First-principles data

Compound, Space group, System, Functional, Result, measured
KLuYSbO6, C2, -, DFT-r2SCAN, G 36 GPa; elastic modulus 91 GPa, -
rhombohedral BiIrSe2, "R-3m, no. 166", (0001) slab, r2SCAN+rVV10, E_surf 0.60 J/m^2, -
rhombohedral CoFeSbSnTa2, "R3m, no. 160", temperature: 300, DFT-HSE06, "lattice thermal conductivity along the c axis at 300 K (BTE, HSE06) 24.06 W/m·K", -
monoclinic As3GaSnZn, "Cm, no. 8", -, DFT-HSE06, theoretical band gap 0.81 eV, -
beta-FeP4, "C2/c, no. 15", -, DFT-r2SCAN, r2SCAN Boltzmann-transport lattice thermal conductivity κl along the best-conducting direction at 300 K 58.13 W/m·K, -
tetragonal Mo5Re4Ti2W3, "P4/mmm, no. 123", (107) slab, DFT-PBEsol, E_surf 3.31 J/m^2, -
orthorhombic BeTe2Zn, "Pca21, no. 29", -, DFT-r2SCAN, magnetic moment 0.00 Bohr magnetons per atom, -
CsRbHfO3, P21/m, temperature: 300, DFT-HSE06, "lattice thermal conductivity along the c axis at 300 K (BTE, HSE06) 0.73 W/m·K", -
rhombohedral AsGaGeTe, "R3m, no. 160", -, DFT-HSE06, theoretical lowest direct bandgap 0.57 eV, -
orthorhombic Hg2KTe6TlY2, "Pmmn, no. 59", -, DFT-r2SCAN, mean atomic volume 34.2 Å3/atom, -
trigonal Be2C2Ti, "P-3m1, no. 164", -, optB86b-vdW, magnetic moment 0.00 Bohr magnetons per atom, -
tetragonal Ag2SiTe4Zn, "I-4, no. 82", temperature: 300, r2SCAN+rVV10, "r2SCAN Boltzmann-transport lattice thermal conductivity κl along the best-conducting direction at 300 K 1.04 W/m·K; r2SCAN-BTE orientationally averaged lattice thermal conductivity at 300 K in the isotopically pure limit 1.02 W/m·K; four-phonon scattering fraction for heat-carrying modes at 300 K from the Boltzmann transport equation with r2SCAN 26.5 %; Λ at κ_cum/κL = 0.5 (r2SCAN phonon BTE, 300 K) 32.5 nm; BTE-calculated LTC along the a axis at 300 K using r2SCAN 1.04 W/m·K; component of the lattice thermal conductivity tensor along b at 300 K (DFT-r2SCAN, BTE) 1.04 W/m·K", -
YCuZnAs2, P3m1, -, DFT-HSE06, E_f -0.83 eV/atom, -
orthorhombic AlDyPt, "Pnma, no. 62", -, DFT-r2SCAN, E_f -1.26 eV/atom, -
Ag2PtO3, Cm, "temperature: 900, bands: hse06, carriers: electrons, doping: 19", r2SCAN's bands fitted to HSE06's (with spin-orbit coupling), Eg of the adopted band structure in HSE06 with spin-orbit interaction 1.88 eV, -
hexagonal N2ScTa, "P63/mmc, no. 194", -, "Meep, on r2SCAN", extinction ratio of the wire-grid polariser at a wavelength of 248 nm 32.4 dB; wire-grid polarizer transmittance at 248 nm 43 %, -
orthorhombic AlO4V, "Cmcm, no. 63", -, DFT-HSE06, theoretical lowest direct bandgap 4.74 eV, -
cubic Co4HfSc, "F-43m, no. 216", -, DFT-r2SCAN, density 9.36 g/cm³; decomposition energy (negative if stable) 18 meV/atom; E_coh 5.15 eV/atom; density of states at the Fermi level 0.92 per eV per atom, -
Hf13Zr4C8, P3m1, -, DFT-r2SCAN, magnetic moment 0.00 Bohr magnetons per atom, -
tetragonal CaRb2SnTe4, "I-42m, no. 121", -, DFT-HSE06, theoretical lowest direct bandgap 1.96 eV; theoretical band gap in the presence of spin-orbit coupling 1.71 eV, -
rhombohedral CMgN2, "R-3m, no. 166", -, DFT-r2SCAN, mean atomic volume 10.9 Å3/atom, -
trigonal Cu2Li2ScTe4, "P-3m1, no. 164", -, optB86b-vdW, density 5.60 g/cm³; decomposition energy (negative if stable) 23 meV/atom; density of states at the Fermi level 0.33 per eV per atom, -
monoclinic CuNaO2, "C2/m, no. 12", temperature: 300, Boltzmann equation in r2SCAN+U, "r2SCAN+U BTE lattice thermal conductivity κ_lat at 300 K, averaged over x, y and z 18.51 W/m·K; lattice thermal conductivity κl along the lowest-conductivity direction, calculated with r²SCAN+U at 300 K 5.88 W/m·K; ratio of the largest to the smallest principal lattice thermal conductivity at 300 K in r2SCAN with a Hubbard U correction 6.8; mean relative phonon linewidth at 300 K (r2SCAN+U) 1.8 %; proportion of κ_lat due to intermode phonon tunnelling at 300 K (Boltzmann transport, r²SCAN+U) 1.15 %", -
hexagonal CrCuO2, "P63/mmc, no. 194", -, r2SCAN+U, mean atomic volume 10.9 Å3/atom, volume = 10.92 Å³/atom (diffraction)